DFT results

Task: estimate the HSE06 result for FrK<sub>2</sub>Ag<sub>3</sub>Sb<sub>2</sub> (francium potassium silver antimonide) in R-3m, #166 (with the lattice vectors of FrRb<sub>2</sub>Ag<sub>3</sub>Sb<sub>2</sub>).
Answer: calculated smallest direct gap 1.718 eV

Q: What does SevenNet-0 (machine-learned potential) give for Pb<sub>2</sub>BiNbO<sub>6</sub> (lead bismuth niobium oxide) in C2/m, #12?
A: The bulk modulus is 116 GPa.

Q: What does HSE06 give for Mg<sub>2</sub>Se<sub>4</sub>TeZn<sub>3</sub> in Imm2, #44?
A: The calculated band gap is 2.23 eV.

Q: What does r2SCAN+D3(BJ) give for Hf<sub>2</sub>Pt<sub>2</sub>S<sub>6</sub>SeTe in P1, #1?
A: The density is 7.298 g/cm³, the mean distance to the nearest neighbour is 2.446 Å, the lattice constant a is 6.654 Å, the lattice constant b is 7.095 Å, the lattice constant c is 7.095 Å and the mean distance from the Hf site to its first shell of neighbours is 2.545 Å.

Task: estimate the PBEsol result for Sc4CoCu2Ga in R-3m (+2.4% biaxial strain in the (10-10) plane).
Answer: density of states within about 0.2 eV of the Fermi level 0.626 states/eV per atom, energy relative to the unstrained cell 9.818 meV/atom and mean in-plane stress, positive in tension 3.861 GPa

Q: What does PET-OMat-S (machine-learned potential) give for the Mn-Co-Al compound Mn<sub>3</sub>Co<sub>4</sub>Al in Cmcm, #63?
A: The bulk modulus is 200 GPa.

Task: estimate the HSE06 result for CsYCdCl<sub>6</sub> (cesium yttrium cadmium chloride) in P312, #149 (with the lattice vectors of CsScCdCl<sub>6</sub>).
Answer: mean distance to the nearest neighbour 2.718 Å and mean distance from the Y site to its 6 nearest neighbours 2.629 Å

Task: estimate the HSE06 result for IrNi8 in I4/mmm.
Answer: volume 11.7 Å³ per atom

Task: estimate the r2SCAN-L result for the Ni-In compound Ni<sub>2</sub>In in Cmcm, #63 (uniaxially strained by +1.5% along [100]).
Answer: calculated band gap 0.00 eV

Q: What does SG4 give for the Mg-In-Ga compound Mg<sub>3</sub>In<sub>2</sub>Ga<sub>3</sub> in Immm, #71?
A: The volume is 20.2 Å³ per atom.

Q: What does LDA give for Cd<sub>2</sub>Cu<sub>4</sub>GeS<sub>8</sub>Si in Amm2, #38?
A: The calculated smallest direct gap is 0.755 eV.

Task: estimate the PBEsol result for the Mn-Co-Ni-Pd compound Mn<sub>8</sub>Co<sub>10</sub>NiPd in I4/mmm, #139 (at 2.5 GPa).
Answer: density of states within about 0.4 eV of the Fermi level 1.133 states/eV per atom, spin polarisation near the Fermi level 26.64 % and largest spin moment on one atom 2.679 μB

Q: What does rev-vdW-DF2 give for NbPt<sub>2</sub>SSe<sub>5</sub> in Cm, #8?
A: The formation energy is -0.51 eV per atom.

Task: estimate the PBEsol result for GePd<sub>3</sub>Si<sub>2</sub>Ti<sub>3</sub> in Imm2, #44.
Answer: onset of strong absorption (10 per μm) 1.533 eV, reflectance at 589 nm 63.97 %, refractive index at 589 nm 4.762, extinction coefficient at 589 nm 4.434, refractive index at 193 nm 1.141 and extinction coefficient at 193 nm 2.647

Task: estimate the rVV10 result for GeS<sub>2</sub> in P4<sub>2</sub>/nmc, #137.
Answer: volume 22.7 Å³ per atom
In the lab, GeS2 (I-42d) shows a volume of 22.88 Å³/atom (diffraction).

Q: What does MGGAC give for Ta5Fe in Cmmm (spins ferromagnetic)?
A: The magnetic moment is 0.07 μB per atom.